Crystal & Space group & Case & Theory & Remark & ω$_{max}$(Γ) [cm⁻¹] & expt. \\
\hline
Pb$_3$La$_6$O$_2$ & No. 139 & lattice parameters set to La$_6$Sn$_3$O$_2$ values & r2SCAN & without LO-TO splitting & 285 & - \\
Rb$_3$SbTe$_3$ & No. 160 & - & PBEsol & without LO-TO splitting & 165 & - \\
HfSi$_2$C$_3$ & No. 25 & - & r2SCAN & without LO-TO splitting & 831 & - \\
TaHfCS & No. 187 & - & PET-MAD-S 1.6 (machine-learned potential) & without LO-TO splitting & 629 & - \\
TiLiKRbOF$_5$ & No. 44 & - & r2SCAN & without LO-TO splitting & 879 & - \\
Ga$_2$Ni$_2$RuCuMo$_2$ & No. 21 & - & r2SCAN & without LO-TO splitting & 281 & - \\
Re$_3$N & No. 187 & - & PBEsol & without LO-TO splitting & 535 & - \\
AgAu$_5$ & No. 123 & lattice parameters set to Au$_5$Cu values & r2SCAN & without LO-TO splitting & 179 & - \\
Zn6S5Te & Cm & +2% uniaxial strain along [010], other dimensions held & PET-OMat-S (machine-learned potential) & without LO-TO splitting & 313 & - \\
antiperovskite Sc3InN & Pm-3m & -3% uniaxial strain along [111] & LDA & without LO-TO splitting & 530 & - \\
ZnPb$_5$S$_6$ & No. 164 & - & PBEsol & without LO-TO splitting & 243 & - \\
Sb$_2$O$_2$Se & No. 139 & - & SevenNet-0 (machine-learned potential) & without LO-TO splitting & 349 & - \\
nickel monosilicide (NiSi) & No. 59 & - & HSE06 & without LO-TO splitting & 420 & NiSi (Pnma): highest zone-centre phonon = 398 cm⁻¹ (film, Raman scattering at room temperature) \\
YK$_2$O$_6$I & No. 225 & - & r2SCAN+D3(BJ)-ATM & without LO-TO splitting & 805 & - \\
Ti2Pt2Au2InAl & P-4m2 & - & PBEsol & without LO-TO splitting & 288 & - \\
TiSiC$_2$ & No. 115 & under 15 GPa & r2SCAN & without LO-TO splitting & 834 & - \\